Calculated properties

formula	space group	case	expt.	theory	remark	bulk modulus [GPa]
cubic bismuth antimonide (BiSb)	Fm3̄m	-	-	PBE+D3(BJ)	-	57
orthorhombic WTiO₄	Cmmm	-	-	MACE-MPA-0 (machine-learned potential)	doubtful: it relaxed to a cell whose proportions differ from the given one's by over 8%	190
cubic Laves phase lanthanum dialuminide	-	-	bulk modulus 69 GPa	CHGNet 0.3.0 (machine-learned potential)	-	63
MgCd2ZnS4	P3m1	-	-	SevenNet-l3i5 (machine-learned potential)	-	56
Ti3AlN4	Pm-3m	on the lattice of Sc3AlN4	-	PBEsol	-	141
cubic cesium fluoride (CsF)	F4̄3m	-	CsF (Fm-3m): bulk modulus 25 GPa (295 K, average of room-temperature measurements in Landolt-Börnstein)	PBEsol	-	17
trigonal Al₃As₂Sb	P3m1	on the lattice of Al3P2Sb	-	PET-MAD-S 1.6 (machine-learned potential)	-	82
tetragonal CaCuSe₂	P4/mmm	-	-	PBE	-	51